## delafossite silver aluminate (space group R-3m, No. 166)
SevenNet-0 (machine-learned potential) results
volume: 11.4 Å³/atom
measured: AgAlO2 (P63/mmc): volume 11.09 Å³/atom (diffraction)

## SnZrO3 (space group P4mm)
SevenNet-l3i5 (machine-learned potential) results
volume: 15.1 Å³/atom

## Ba2LaPaO6 (space group Fm-3m)
HSE results
theoretical band gap: 4.94 eV

## lead titanate (space group R3m, No. 160)
PET-OMat-S (machine-learned potential) results
remark: without LO-TO splitting
top optical phonon: 568 cm-1
measured: PbTiO3 (tetragonal perovskite, P4mm): highest zone-centre phonon 626.8 cm⁻¹ (ceramic, 300 K, unpolarised Raman)

## GeSiCSn (space group P3m1, No. 156)
GGA-PBE results
lattice constant a: 3.750 Å
lattice constant c: 6.244 Å
density: 5.055 g/cm³
mean distance to the nearest neighbour: 2.120 Å
shortest distance from C to its first shell of neighbours: 1.920 Å
longest distance from C to its first shell of neighbours: 1.920 Å

## hexagonal tantalum disilicide
r²SCAN results
density: 9.108 g/cm³
mean distance to the nearest neighbour: 2.566 Å
lattice constant a: 4.780 Å
lattice constant c: 6.555 Å
shortest distance from Ta to another atom: 2.603 Å
measured: density 9.2 g/cm³, a = 4.783, c = 6.565 Å (hexagonal)

## intermetallic PtCuSn2 (space group Pnnm, No. 58), under biaxial strain of +3% in the (001) plane, other dimensions fixed
PET-OMAD-S (machine-learned potential) results
energy relative to the unstrained cell: 24.84 meV/atom
mean in-plane stress, positive in tension: 6.410 GPa

## SrMgSe2 (space group R-3m), -0.75% biaxial strain in the (0001) plane
GGA-PBEsol results
volume: 24.5 Å³/atom

## RbInCuN2 (space group P-4m2)
SevenNet-0 (machine-learned potential) results
volume: 19.7 Å³/atom

## ordered MgZr0.5Hf0.5O3 (space group P4/mmm, No. 123)
GGA-PBE results
energy of formation: -2.58 eV/atom

## α-Zr2N2S, +2.4% (11-20) biaxial strain
GGA-PBE results
theoretical band gap: 0.58 eV
measured: Zr2N2S (P63/mmc): optical gap 2.9 eV (film, nanostructure, 99 nm, ellipsometry)

## ReMoSe4 (space group P-6m2)
GGA-PBE results
density of states within about 0.2 eV of the Fermi level: 0.593 states/eV per atom
spin polarisation near the Fermi level: 9.74 %
largest spin moment on one atom: 0.248 μB